Computed values

Task: estimate the GGA-PBEsol result for AsNa₂O₄Y (#10).
Answer: lowest zone-centre optic mode frequency (negative when imaginary) -270.8 1/cm, average high-frequency dielectric constant 4.812 and static refractive index n(0) averaged over directions 2.194

Task: estimate the r²SCAN result for MoNb₂Zn (#123).
Answer: cell length a 3.282 Å, unit cell dimension c 6.092 Å, mass density 8.787 g/cm³, average nearest-neighbor distance 2.771 Å, shortest Mo–X distance (X in the first shell) 2.766 Å and distance from molybdenum to the furthest atom in its first coordination sphere 3.282 Å

Q: What does HSE06+D3(BJ) give for BrCl₃Sb₄Se₄ (#156) (-3.6% uniaxial strain along [1-100])?
A: The calculated energy gap is 1.50 eV.

Task: estimate the HSEsol result for AgTbTe₂ (#113) (at 1 GPa).
Answer: mean atomic volume 28.3 Å3/atom

Q: What does r²SCAN give for Al₂Na₂SSe₃ (#5)?
A: The lowest zone-centre optic mode frequency (negative when imaginary) is 67.91 1/cm, the average high-frequency dielectric constant is 4.176 and the static refractive index n(0) averaged over directions is 2.044.

Task: estimate the r²SCAN result for Sc₄SiZn₃ (#166).
Answer: electronic DOS in a window of about ±0.2 eV centered on the Fermi energy 0.625 states/eV per atom

Q: What does SOGGA give for AuC₂N₃ (#63)?
A: The average high-frequency dielectric constant is 4.535 and the static refractive index n(0) averaged over directions is 2.130.

Task: estimate the GGA-PBEsol result for CdIn2PbO6 (R-3) (remark: without LO-TO splitting).
Answer: highest Γ-point phonon frequency 570 1/cm

Task: estimate the RPA@r2SCAN result for H₂K₂SSe (#6).
Answer: ΔHf -0.89 eV atom⁻¹

Task: estimate the HSE result for Ca2Pt3Rh (R-3m).
Answer: calculated energy gap 0.00 eV

Q: What does optPBE-vdW give for MoNTa (#129)?
A: The electronic DOS in a window of about ±0.2 eV centered on the Fermi energy is 0.278 states/eV per atom.

Task: estimate the r2SCAN+D3(BJ)-ATM result for benitoite-type BaO₉Si₄ (remark: doubtful: it includes the strain energy of another functional's geometry).
Answer: ΔHf -3.13 eV atom⁻¹

Task: estimate the HSE result for Au2NiIn (I4/mmm).
Answer: electronic DOS in a window of about ±0.2 eV centered on the Fermi energy 0.332 states/eV per atom and mean magnitude of the group velocity on the Fermi surface 11.27 10⁵ m/s

Task: estimate the GGA-PBEsol result for ScSbNi2O6 (R3) (-0.5% biaxial strain in the (11-20) plane) (remark: not the ground state).
Answer: largest local magnetic moment (spin contribution) 1.567 μB, energy relative to the unstrained structure 0.480 meV atom⁻¹ and mean biaxial stress (tension positive) -1.440 GPa
Experimentally, unstrained ScSbNi2O6 (R3) has an ordered moment of 1.72 μB (for Ni, 4 K, neutron powder diffraction).

Q: What does GGA-PBEsol give for Al₄CaO₈Sr (#216)?
A: The static dielectric constant κ is 10.4.

Task: estimate the LDA result for Au₂HgSeSnTe₃ (#8) (remark: doubtful: it includes the strain energy of another functional's geometry).
Answer: ΔHf -0.07 eV atom⁻¹

Task: estimate the AM05 result for Ti2N (P-3m1).
Answer: ΔHf -1.37 eV atom⁻¹
Experimentally, Ti2N (P42/mnm) has a formation enthalpy of -1.373 eV/atom (handbook value quoted as experimental).

Task: estimate the GGA-PBEsol result for disilver carbonate (#11) (+0.75% biaxial strain in the (010) plane) (remark: without LO-TO splitting).
Answer: highest Γ-point phonon frequency 1496 1/cm

Task: estimate the PET-MAD-S 1.6 (machine-learned potential) result for HfZrGe2 (R-3m).
Answer: bulk modulus K 116 GPa

Q: What does GGA-PBEsol give for AsCaFMgO₄ (#15) (at 4 GPa)?
A: The mean atomic volume is 11.6 Å3/atom.
In experiments on AsCaFMgO4 (C2/c) at ambient pressure, the volume is 12.11 Å³/atom (diffraction).

Task: estimate the r²SCAN result for CaCdS₃Zn (#8).
Answer: ΔHf -1.29 eV atom⁻¹

Q: What does PBEsol+SOC give for AgSeTeY (#35)?
A: The CBM effective mass is 0.30 m_e.

Q: What does r2SCAN+D3(BJ) give for BaSrSi4 (F-43m)?
A: The ΔHf is -0.24 eV atom⁻¹.

Task: estimate the GGA-PBEsol result for AlCZr₂ (#166) (on the lattice of Zr2GaC).
Answer: ρ0λ within the basal plane 13.25 10⁻¹⁶ Ω m² and ρ0 × λ (∥ c) 44.52 10⁻¹⁶ Ω m²

Task: estimate the GGA-PBEsol result for AlB2-type VB2 (P6/mmm) (remark: without LO-TO splitting).
Answer: highest Γ-point phonon frequency 945 1/cm

Q: What does MACE-MPA-0 (machine-learned potential) give for HfN₆Nb₂Ti₃ (#149)?
A: The ΔHf is -1.32 eV atom⁻¹.

Task: estimate the GGA-PBEsol result for Ba₂Rh₂Zn (#166).
Answer: mean atomic volume 32.2 Å3/atom

Task: estimate the SCAN result for Au₄Nb (#87).
Answer: electronic DOS in a window of about ±0.2 eV centered on the Fermi energy 0.798 states/eV per atom

Task: estimate the MACE-MPA-0 (machine-learned potential) result for LiYNiSi (F-43m).
Answer: lowest zone-centre optic mode frequency (negative when imaginary) 166.3 1/cm

Q: What does GGA-PBEsol give for GaHg₃La₄ (#166)?
A: The lowest zone-centre optic mode frequency (negative when imaginary) is 33.78 1/cm.

Q: What does PET-OMat-S (machine-learned potential) give for Si₆TaZr₂ (#21)?
A: The Hill shear modulus is 97.24 GPa, the Hill-averaged Young's modulus is 236.0 GPa, the Poisson's ratio νH in the Hill approximation is 0.213, the longitudinal sound velocity vl (polycrystalline) is 6.594 km s⁻¹, the transverse elastic wave velocity in the polycrystal is 3.981 km s⁻¹ and the θD from elastic constants is 520.1 K.

Q: What does MACE-MPA-0 (machine-learned potential) give for Ta5Fe (Cmmm)?
A: The mean atomic volume is 16.9 Å3/atom.